Simulation summary

| Crystal | Space group | System | Theory | Result | experimental value |
|---|---|---|---|---|---|
| yttrium orthoaluminate | P3m1, trigonal | - | GAM | wavenumber of the lowest-lying optical phonon at the Brillouin zone centre (negative if imaginary) 120.9 cm-1; direction-averaged optical dielectric constant 3.631; long-wavelength index of refraction (isotropic average) 1.905; birefringence (n_e − n_o) -0.135 | YAlO3 (Pnma): size of the birefringence = 0.017 (single crystal, at 589 nm); YAlO3 (orthorhombic distorted perovskite (Pbnm), Pnma): electronic permittivity = 3.677 (single crystal, along a, 300 K, spectroscopic ellipsometry); YAlO3 (perovskite): refractive index = 1.94 (emission peak 347 nm) |
| Pb4SSe2Te | R3m, rhombohedral | - | GFN1-xTB (tight binding) | wavenumber of the lowest-lying optical phonon at the Brillouin zone centre (negative if imaginary) 35.77 cm-1 | - |
| Cr3WSb8 | P422, tetragonal | (110)-plane biaxial strain: -3.6%, cell clamped out of plane | GGA-PBEsol | wavenumber of the lowest-lying optical phonon at the Brillouin zone centre (negative if imaginary) 56.73 cm-1 | - |
| KAgSiF6 | P312, trigonal | with the lattice vectors of RbAgSiF6 | GGA-PBEsol | wavenumber of the lowest-lying optical phonon at the Brillouin zone centre (negative if imaginary) 30.83 cm-1; direction-averaged optical dielectric constant 1.944; long-wavelength index of refraction (isotropic average) 1.394; birefringence (n_e − n_o) -0.060 | - |
| Ti2YS | R3m, rhombohedral | - | GGA-PBEsol | wavenumber of the lowest-lying optical phonon at the Brillouin zone centre (negative if imaginary) 65.94 cm-1 | - |
| CsAgHfF6 | P312, trigonal | - | GGA-PBEsol | wavenumber of the lowest-lying optical phonon at the Brillouin zone centre (negative if imaginary) 28.51 cm-1 | - |
| magnesium telluride | F-43m, cubic | uniaxially strained by +1% along [001] | GGA-PBEsol | wavenumber of the lowest-lying optical phonon at the Brillouin zone centre (negative if imaginary) 237.1 cm-1; direction-averaged optical dielectric constant 5.584; long-wavelength index of refraction (isotropic average) 2.363; birefringence (n_e − n_o) 0.005 | - |
| Ba2YTaO6 | I4/m | - | PET-MAD-S 1.6 (machine-learned potential) | wavenumber of the lowest-lying optical phonon at the Brillouin zone centre (negative if imaginary) -39.82 cm-1 | - |